Calculated properties

When Au3InSb2 (Cmcm) is calculated with DFT (r2SCAN), the volume is 23.3 Å³/atom.

We ran SevenNet-l3i5 (machine-learned potential) on VPt3Zn2 (P4/mmm) ((001) plane strained biaxially by -0.8%) and found that its volume is 14.5 Å³/atom.

We ran DFT (PBEsol) on Ti3Si5Ge (C2) (uniaxial [100] strain of -0.75%) and found that its volume is 14.0 Å³/atom.

When Ta2V (I4/mmm) is calculated with SevenNet-0 (machine-learned potential), the volume is 16.9 Å³/atom.

We ran DFT (r2SCAN) on GaBAs2 (Cm) and found that its volume is 18.0 Å³/atom.

When bcc Sn (4.5 GPa) is calculated with MACE-MPA-0 (machine-learned potential), the volume is 25.4 Å³/atom. In the lab, Sn (I41/amd) at ambient pressure shows a volume of 27.05 Å³/atom (diffraction).

When Fe5Pt4Ni (P4/mmm) (uniaxial [001] strain of +1.5%) is calculated with EAM (force field), the volume is 12.5 Å³/atom.

When MnAu2 (I4/mmm) is calculated with hybrid DFT (HSE06), the volume is 17.1 Å³/atom.

When CTe2 (P42/mnm) is calculated with rev-vdW-DF2, the volume is 35.0 Å³/atom.

When BaSCl (C2/m) is calculated with hybrid DFT (HSE06), the volume is 30.6 Å³/atom.

We ran r2SCAN-L on In2AlAs3 (I4/mmm) and found that its volume is 21.7 Å³/atom.

When NbPt (Pm-3m) is calculated with GAM, the volume is 17.2 Å³/atom.

We ran GFN1-xTB (tight binding) on InAl7N2P6 (Pmm2) and found that its volume is 20.0 Å³/atom.

We ran DFT (r2SCAN) on Sc4ZrAg5 (P4/mmm) and found that its volume is 20.0 Å³/atom.

We ran DFT (r2SCAN) on Cd5Mg2Se7 (R3m) and found that its volume is 28.1 Å³/atom.

When ZrS2 (R-3m) is calculated with rev-vdW-DF2, the volume is 22.7 Å³/atom.

We ran MACE-MPA-0 (machine-learned potential) on Sr4Ni3PdIn4 (Pm) and found that its volume is 24.4 Å³/atom.

When Mg2CdH6 (Fm-3m) is calculated with DFT (r2SCAN), the volume is 9.3 Å³/atom.

When NbW5Mo2 (P4_2/mmc) is calculated with DFT (r2SCAN), the volume is 16.1 Å³/atom.

When AgSc2AlO5 (P3m1) is calculated with r2SCAN+rVV10, the volume is 11.9 Å³/atom.

When ordered In0.6Al0.4P (R-3m) is calculated with DFT (r2SCAN), the volume is 18.8 Å³/atom.

When demicheleite-(Br) (BiSBr) (Pnma) is calculated with r2SCAN+D3(BJ), the volume is 27.5 Å³/atom. As measured, it has a volume of 26.00 Å³/atom (diffraction).

We ran SevenNet-l3i5 (machine-learned potential) on LiAgHgSiS4 (Pc) and found that its volume is 22.3 Å³/atom.

When Ti3Au (P4/mmm) is calculated with PET-OMAD-S (machine-learned potential), the volume is 16.5 Å³/atom. Experiment gives Ti3Au (Pm-3m) a volume of 17.83 Å³/atom (diffraction).